- chalcopyrite AgGaSe2: HISS theoretical largest gap near EF 1.925 eV, theoretical HOMO-LUMO gap 1.925 eV; vs experimental value: band gap = 1.7 eV (optical absorption edge)
- trirutile-type NiTa2O6(001) surface, 4.5 Å film: HSE mean NN distance 1.860 Å, z_max − z_min of the slab's atomic positions 4.146 Å, separation of the closest pair of atoms 1.800 Å
- tetragonal SrMgIn2Al (I-4m2, No. 119): r²SCAN density of states within about 0.4 eV of the Fermi energy 0.244 states/eV per atom
- tetragonal AgBF5 (P4/n, No. 85), F-site O (2-fold site), 10% O: MS2 density of states within about 0.4 eV of the Fermi energy 0.253 states/eV per atom
- CoIn4 (Pm-3m): GGA-PBEsol ΔEf 0.06 eV/atom
- triclinic Cd6SeTe5 (P1, No. 1): HSE lattice parameter a 4.590 Å, lattice parameter b 7.511 Å, unit cell dimension c 12.14 Å
- rhombohedral ordered Cd0.8Zn0.2Se(11-20) surface (R3m, No. 160), 8.5 Å film: HSE CBM depth below vacuum 3.98 eV
- melilite-type Sr2ZnGe2OS6: HSE ΔEf -1.39 eV/atom
- rhombohedral Hf3Ti4CN6 (R3m, No. 160): HSE density of states within about 0.4 eV of the Fermi energy 0.282 states/eV per atom
- tetragonal Y2NBi (P4/nmm, No. 129): WC (remark: doubtful: it includes the strain energy of another functional's geometry) ΔEf -1.40 eV/atom
- orthorhombic GaAlNP (Pmn21, No. 31), neutral N interstitial, 32-atom cell: HSE theoretical largest gap near EF 0.640 eV, theoretical HOMO-LUMO gap 0.640 eV
- tetragonal Ta2Nb5 (I4/mmm, No. 139), neutral Ta vacancy defect, 35-atom cell, Nb-rich: LDA (remark: doubtful: it includes the strain energy of another functional's geometry) formation enthalpy 3.73 eV